| formula | symmetry | case | theory | remark | result | measured |
|---|---|---|---|---|---|---|
| KLaTi2Se6 | P4/mmm | on the lattice of KLaHf2Se6 | PBE | - | density of states within about 0.2 eV of the Fermi level 0.381 states/eV per atom | - |
| CaBe2As2 | P-3m1 | - | PBEsol | - | lowest optical phonon at the zone centre (negative if imaginary) 84.98 cm⁻¹ | - |
| Ga2AlAs3 | Imm2, No. 44 | under biaxial strain of +1% in the (001) plane | revPBE | - | computed band gap 0.9 eV | - |
| CsCl-type AlRu | - | uniaxial strain ∥ [111]: -2% | SevenNet-l3i5 (machine-learned potential) | without LO-TO splitting | top optical phonon 278 cm⁻¹ | - |
| WSSe | - | 2D sheet | PBE | - | ionization potential 5.4 eV | - |
| 1T-titanium(IV) telluride | P-3m1, No. 164 | ε_biax = -2.4% in the (0001) plane, all other strains zero | rev-vdW-DF2 | - | density of states within about 0.2 eV of the Fermi level 0.497 states/eV per atom; mean Fermi velocity 4.601 10⁵ m/s; energy relative to the unstrained cell 11.13 meV/atom; mean in-plane stress, positive in tension -2.879 GPa | - |
| CrNbS2Se2 | P2/m, No. 10 | uniaxial strain ∥ [010]: +2.4% | rev-vdW-DF2 | - | longest distance from Se to its first shell of neighbours 2.606 Å; mean transverse strain -0.537 % | - |
| gadolinium orthoaluminate | R-3c, No. 167 | uniaxial strain ∥ [1-100]: +3% | PBE | doubtful: the cells may differ in a second way, such as a distortion that only some of them made, so their differences needn't come from the stated change | volume 11 Å³ per atom | unstrained GdAlO3 (Pnma): volume = 10.38 Å³/atom (295 K, diffraction) |
| CdSc2SnO6 | P-6m2, No. 187 | - | MACE-MPA-0 (machine-learned potential) | - | volume 14 Å³ per atom | - |
| In2PAs | P3m1, No. 156 | - | r2SCAN | - | elastic constant C33 127.5 GPa; elastic constant C44 25.84 GPa; Poisson's ratio (Hill average) 0.288; Vickers hardness (empirical estimate) 4.741 GPa; longitudinal speed of sound in a polycrystal 4.518 km/s; transverse speed of sound in a polycrystal 2.466 km/s | - |
| TaNbRe2 | C2/m, No. 12 | - | SevenNet-0 (machine-learned potential) | - | energy of formation -0.2 eV per atom | - |
| MgCd2ZnS4 | Pm | - | r²SCAN+D4 | - | hole mass (harmonic mean over directions) 0.538 m_e; shear modulus (Hill average) 20.41 GPa; Young's modulus (Hill average) 55.41 GPa; Poisson's ratio (Hill average) 0.358; longitudinal speed of sound in a polycrystal 4.794 km/s | - |
| Cu2MnGaTe4 | I-4, No. 82 | under biaxial strain of -1.6% in the (001) plane | PET-OMat-S (machine-learned potential) | - | energy relative to the unstrained cell 1.842 meV/atom; mean in-plane stress, positive in tension -0.660 GPa | - |
| NbO2 | - | sheet, -0.8% uniaxial strain along a shortest lattice vector | PBEsol | doubtful: the cells may differ in a second way, such as a distortion that only some of them made, so their differences needn't come from the stated change | density of states within about 0.2 eV of the Fermi level 0.528 states/eV per atom; energy relative to the unstrained cell -3.612 meV/atom; uniaxial stress, positive in tension 0.093 N/m | - |
| Ca4Fe7Ni2O17 | P1, No. 1 | - | r2SCAN | - | net moment 0.3 μB per atom | - |
| C40 VGe2 | P6422 | - | PBEsol | - | energy of formation -0.3 eV per atom | - |
| Li2PdP2O7 | Imma, No. 74 | - | HSE06@PBE | - | computed smallest direct gap 2.666 eV | - |
| YGaAl2N4 | P3m1, No. 156 | - | LDA | - | energy of formation -1.3 eV per atom | - |
| HfZr3Si8 | C222, No. 21 | - | PET-MAD-S 1.6 (machine-learned potential) | - | lowest optical phonon at the zone centre (negative if imaginary) 104.2 cm⁻¹ | - |
| Na3ClI2 | P-3m1, No. 164 | ε_biax = +3% in the (0001) plane, all other strains zero | LDA | - | energy relative to the unstrained cell 8.130 meV/atom; mean in-plane stress, positive in tension 1.497 GPa | - |
| BSb | - | sheet | PBEsol | - | lowest optical phonon at the zone centre (negative if imaginary) 107.9 cm⁻¹ | - |
| GaY3N4 | P3m1, No. 156 | - | HSEsol | - | computed smallest direct gap 2.134 eV | - |
| SrPbRu2O6 | Fm-3m, No. 225 | - | PET-OMat-S (machine-learned potential) | - | shear modulus (Hill average) 56.82 GPa; Young's modulus (Hill average) 152.1 GPa; elastic constant C11 231.8 GPa; elastic constant C12 119.2 GPa; elastic constant C44 57.20 GPa; Poisson's ratio (Hill average) 0.338 | - |
| osmium tetraoxide | C2/c, No. 15 | - | PET-OMAD-S+D3(BJ) (machine-learned potential) | - | volume 15 Å³ per atom | OsO4 (C2): volume = 16.43 Å³/atom (diffraction) |
| LaLi2In | Fm-3m, No. 225 | at a pressure of 2 GPa | AM05 | - | density of states within about 0.2 eV of the Fermi level 0.265 states/eV per atom; mean Fermi velocity 3.728 10⁵ m/s | - |
| Mg2Zn2S3Se | P3m1, No. 156 | - | PBEsol | - | mean electron mass 0.18 electron masses | - |
| Li2La2Mn3O10 | I4/mmm, No. 139 | - | PBE+U | - | volume 11 Å³ per atom | - |
| SnSiO4 | Imm2, No. 44 | - | MACE-MPA-0+D3(BJ) (machine-learned potential) | without LO-TO splitting | top optical phonon 1034 cm⁻¹ | - |
| MgZnSn2O6 | Cm | - | PBEsol | - | energy of formation -1.9 eV per atom | - |
| TaNbP2 | Pmm2, No. 25 | - | PBEsol | - | energy of formation -1.1 eV per atom | - |
| Na2MgHg | P6_3/mmc, No. 194 | - | PET-MAD-S 1.6 (machine-learned potential) | - | elastic constant C44 8.66 GPa | - |
| Na3GdBr6 | R3, No. 146 | +1.5% [0001] uniaxial strain, lateral dimensions fixed | PET-OMat-S (machine-learned potential) | - | energy relative to the unstrained cell 0.576 meV/atom; uniaxial stress, positive in tension 0.371 GPa | - |